Calculated properties

Q: What does r2SCAN give for tetragonal Mn₂FeAl₃ (P4/mmm, no. 123)?
A: The shear modulus G is 80 GPa and the elastic modulus is 196 GPa.

Task: estimate the the study of a defect (r2SCAN, against HSE06's band edges) result for Ge on As's site in Be2Ge2As3P (C2).
Answer: formation energy of the defect with the Fermi level at mid-gap, under growth conditions that favour it 0.72 eV and formation energy of the defect on its preferred site (Fermi level at midgap, most favourable chemical potentials) 0.72 eV

Task: estimate the RPBE result for the orthorhombic TcMn₂C(110) surface (Pnma, no. 62).
Answer: RPBE ΔE_ads(*N) -1.17 eV

Task: estimate the r2SCAN result for the (10-10) surface of Hf6CN2 (P-31m).
Answer: γ_surf 2.26 J m⁻²

Measurements on LaGaOS2 (Pbcm) find a band gap of 3.0 eV (diffuse reflectance).
Q: What does HSE06 give for orthorhombic LaGaOS₂ (Pbcm, no. 57)?
A: The calculated minimum direct band gap is 3.06 eV.

Q: What does r2SCAN+U give for NaMnGe2O6 (C2/c)?
A: The theoretical density is 4.56 g/cm3 and the decomposition energy ΔEd (compound minus competing phases) is 3 meV atom⁻¹.

Task: estimate the r2SCAN+rVV10, against HSE06's band edges result for interstitial cobalt in triclinic ReTe₂ (rhenium ditelluride) (P-1, no. 2).
Answer: EA − EV 0.82 eV and deepest defect level measured from the nearest band edge 0.05 eV

Task: estimate the r2SCANh result for triclinic Cd₈Ga₈BiP₇S₈ (P1, no. 1).
Answer: volume 23.1 Å³ per atom

Q: What does r2SCAN give for the orthorhombic Ir₄CuB₃(001) surface (Pmmm, no. 47) (remark: on the Ir side of (001), next to Ir)?
A: The dissociation barrier of adsorbed H₂O (r2SCAN) is 0.70 eV, the kinetic barrier to dissociative adsorption of H₂O gas with the r2SCAN meta-GGA is 0.16 eV, the r2SCAN final-state (FS) energy of H₂O split into neighbouring adsorbates is -0.52 eV and the transition-state (TS) energy for H₂O splitting at the r2SCAN level is 0.165 eV.

Task: estimate the r2SCAN result for a neutral oxygen vacancy in triclinic Ba₃Ge₂B₆O₁₆ (P-1, no. 2) (oxygen chemical potential at its upper limit).
Answer: E_form 3.94 eV

Task: estimate the r2SCAN result for the (210) surface of Co2HfAl (Fm-3m).
Answer: γ_surf 2.71 J m⁻²

Task: estimate the an optimally tuned hybrid (PBE-based, with a spin-orbit correction) result for tetragonal CuZn₂GaTe₄ (I-42m, no. 121).
Answer: calculated difference between the minimum direct gap and the fundamental gap with the optimally tuned hybrid functional 0.00 eV

Task: estimate the r2SCAN+rVV10 result for La2SiO5 (P21/c).
Answer: theoretical density 5.55 g/cm3, decomposition energy ΔEd (compound minus competing phases) -32 meV atom⁻¹ and cohesive energy of the solid 7.09 eV/atom

Task: estimate the r2SCAN result for monoclinic TiTa₂C₂ (C2/c, no. 15).
Answer: incompressibility 233 GPa

Q: What does r2SCAN give for monoclinic Ag₂CdSnSeS₃ (Pc, no. 7)?
A: The shear modulus G is 13 GPa and the elastic modulus is 37 GPa.

Q: What does G0W0 from r2SCAN give for Al4CO4 (Cmc21)?
A: The calculated G0W0 band gap is 6.27 eV.

Task: estimate the r2SCAN result for Pr2ZnAl (P4/mmm).
Answer: shear modulus G 27 GPa and elastic modulus 70 GPa

Task: estimate the HSE06 result for orthorhombic In₄AlAs₃Se₃ (Pmm2, no. 25).
Answer: calculated minimum direct band gap 1.06 eV, bandgap calculated with spin–orbit coupling (SOC) 1.04 eV, theoretical density 5.05 g/cm3 and decomposition energy ΔEd (compound minus competing phases) 45 meV atom⁻¹

Q: What does HSE06 give for tetragonal Sr₈BiAl₁₁O₂₄Se₂ (P-4, no. 81)?
A: The calculated Eg is 3.84 eV.

Task: estimate the DD-RSH-CAM, as a correction to r2SCAN+rVV10 result for the rhombohedral Tl₂Mg(CO₃)₂(0001) surface (R-3m, no. 166) (remark: the crystal distorts in a learned potential).
Answer: ionisation energy (DD-RSH-CAM) 6.46 eV and EA (DD-RSH-CAM) 0.70 eV

Q: What does r2SCAN+rVV10 give for monoclinic Pb₃TiO₆ (C2/m, no. 12)?
A: The ΔEf is -1.82 eV/atom.

Q: What does r2SCAN give for monoclinic CoV₂Se₄ (C2/m, no. 12)?
A: The shear modulus G is 44 GPa and the elastic modulus is 109 GPa.

Q: What does r2SCAN give for Cu6Ge (R-3m)?
A: The net magnetization is 0.00 μ_B/atom.

Q: What does r2SCAN give for orthorhombic Mg₂Au₅Ga (Pbam, no. 55)?
A: The theoretical density is 13.40 g/cm3, the decomposition energy ΔEd (compound minus competing phases) is 32 meV atom⁻¹, the cohesive energy of the solid is 3.29 eV/atom and the density of states at the Fermi energy is 0.25 per eV per atom.